Simulation summary

In experiments on Ga3AlN4 (alloy, P63mc), the band gap is 3.95 eV (film, 106 nm, 300 K, spectroscopic ellipsometry). We ran PBE on Ga3AlN4 [Cm] and found that its calculated largest spacing between adjacent energy levels near the Fermi level is 2.027 eV and its calculated gap between the highest occupied and lowest unoccupied levels is 2.027 eV.
When the (001) surface of MoPt [Pmma] (14.7 Å film) is calculated with PBE (remark: doubtful: it includes the strain energy of another functional's geometry), the surface energy σ is 2.16 J m⁻².